PBEsol run on HfTi3Si2C6 (space group P3m1) finished: directionally averaged hole effective mass (harmonic mean) = 1.650 m_e, elastic modulus C11 = 294.4 GPa, elastic modulus C12 = 124.0 GPa, elastic modulus C13 = 116.2 GPa, elastic modulus C33 = 290.9 GPa
PBEsol run on Ti3Ta3Al2C4 (space group P3m1) (remark: without LO-TO splitting) finished: top zone-centre optical mode = 675 cm⁻¹
LDA run on Sr4O2IBr3 (space group Cm) finished: conduction-band effective mass = 0.31 m_e
PBEsol run on NaLuAs2O7 (space group C2) finished: lowest optical phonon frequency at Γ (imaginary shown as negative) = 20.03 cm⁻¹, average ε_∞ = 3.197, polarization-averaged long-wavelength refractive index = 1.788
r2SCAN run on Y2Sc2Si2N (space group I4/mmm), in the Y2Sc2Ge2N lattice finished: D(E) averaged from about 0.2 eV below to about 0.2 eV above E_F = 0.799 states/eV per atom
r²SCAN+D3(BJ) run on TiZrS2Se2 (space group P-3m1), under 6 GPa pressure (remark: without LO-TO splitting) finished: top zone-centre optical mode = 379 cm⁻¹
PBEsol run on Cs4PdPtH4 (space group Cmmm) finished: V/N = 25.2 Å^3/atom
r2SCAN run on wurtzite SiGe (space group P63mc), at 4 GPa (remark: without LO-TO splitting) finished: top zone-centre optical mode = 431 cm⁻¹; vs experiment: Si0.5Ge0.5 (diamond-type random alloy, Fd-3m): highest zone-centre phonon = 490 cm⁻¹ (film, 300 K, Raman scattering)
vdW-DF3-opt2 run on Hf3GeO8 (space group I-42m) finished: V/N = 10.8 Å^3/atom
PBEsol run on CaZnAl (space group C2/m) finished: D(E) averaged from about 0.2 eV below to about 0.2 eV above E_F = 0.473 states/eV per atom, modulus of rigidity (Hill average) = 35.40 GPa, VRH-averaged elastic modulus E = 87.14 GPa, polarization-averaged intraband plasma energy = 4.241 eV, ρ × λ (directional average) = 16.43 10⁻¹⁶ Ω m², Poisson's ratio (Hill) = 0.231
PBEsol run on CaGaP (space group P4/nmm) finished: V/N = 22.5 Å^3/atom
PET-MAD-S 1.6 (machine-learned potential) run on MgHg2Zn3S6 (space group P3m1), at 1 GPa (remark: without LO-TO splitting) finished: top zone-centre optical mode = 396 cm⁻¹
PBEsol run on anticotunnite lithia finished: energy relative to the Fm-3m phase = 78.39 meV per atom
PBEsol run on KSnP (space group R3m) finished: Θ_D (elastic) = 246.9 K
HSEsol run on ordered AgI0.75Cl0.25 (space group Pm-3m) finished: calculated VBM–CBM gap = 1.03 eV
PBEsol run on BaCdCu2P2 (space group P-3m1) finished: bulk modulus B = 84 GPa
PBE0 run on Al2SiTe (space group I-42d), +1.5% shear strain between [001] and [100] finished: lowest optical phonon frequency at Γ (imaginary shown as negative) = 80.58 cm⁻¹
PBEsol run on WAlS4 (space group Cmmm), under +5.4% shear between [100] and [001] finished: lowest optical phonon frequency at Γ (imaginary shown as negative) = -136.9 cm⁻¹
PBEsol run on SrHfP2O8 (space group P-3m1) finished: bulk modulus B = 76 GPa
PBEsol run on SnTiO3 (space group P21/m) finished: conduction-band effective mass = 3.64 m_e
HSE06 run on CdHfN2 (space group P3m1) (remark: without LO-TO splitting) finished: top zone-centre optical mode = 673 cm⁻¹
HSE06 run on La2AgAu (space group R-3m) finished: calculated VBM–CBM gap = 0.00 eV
r2SCAN run on WRuPtPd (space group Pmmm) finished: crystallographic density D_x = 16.58 g/cm³, mean nearest-neighbor separation = 2.700 Å, a-axis length = 3.789 Å, unit-cell parameter b = 3.847 Å, c-axis length = 4.030 Å, avg. NN distance at the W site (12 neighbors) = 2.750 Å
rSCAN run on Li5PS (space group P4/mmm) finished: V/N = 14.2 Å^3/atom